First-principles data

[Meep, on r²SCAN+U with the gap of HSE06] CrFe2O8Ti2 (Pc, No. 7): WGP extinction ratio at 193 nm = 40.1 dB, optical transmission through the wire-grid polarizer (WGP) at 193 nm = 28 %
[r2SCAN] Nb2Ti2V3Zn5 (P-6m2, No. 187): cell volume per atom = 14.9 Å3/atom
[GW (G0W0 from r²SCAN)] zinc-blende GaP (F-43m, No. 216), start: r²SCAN: calculated bandgap = 2.41 eV; vs lab value: band gap 2.26 eV (cubic, 300 K)
[r2SCAN] (1-32)-oriented AuCl6Ge2Li surface (P1, No. 1): E_surf = 0.05 J m-2
[r2SCAN] (021)-oriented AlLiSi surface (Cmmm, No. 65) (remark: perhaps lowered by a distortion): E_surf = 0.18 J m-2
[r²SCAN+rVV10] TlVCl6 (C2/c), (101) surface: E_surf = 0.22 J m-2
[HSE06] BiCs8O12Pb6Tl (P1, No. 1): formation energy from the elements = -1.17 eV/atom
[r2SCAN] Ti2Fe7Al2Si (Immm), (010) surface: workfunction = 4.47 eV
[r²SCAN+rVV10] SiSF8 (P-4), (100) surface: E_surf = 0.03 J m-2
[r²SCAN+rVV10] (100)-oriented Pt2SSn2Te surface (P21, No. 4): VBM depth below vacuum = 5.38 eV
[r2SCAN] AgTe3 (R-3m, No. 166): cell volume per atom = 28.2 Å3/atom; vs lab value: AgTe3 (R3m): volume 28.44 Å³/atom (diffraction)
[r²SCAN, for the best-conducting or the mean polarisation] perovskite CaMoO3: lowest plasmon energy (best-conducting or mean polarization) = 2.31 eV
[r²SCAN+U] CrLi2O3 (Fddd, No. 70): magnetic moment per atom = 0.00 μB/atom
[r2SCAN] BaIrOsP2 (I-4m2, No. 119): modulus of rigidity = 56 GPa, Young's modulus = 144 GPa
[anisotropic Eliashberg theory in r²SCAN] N6TiZr5 (C2/m, No. 12): r2SCAN superconducting critical temperature from the anisotropic Eliashberg equations = 14.5 K
[HSE06] Si2Te3 (P1, No. 1): cell volume per atom = 37.8 Å3/atom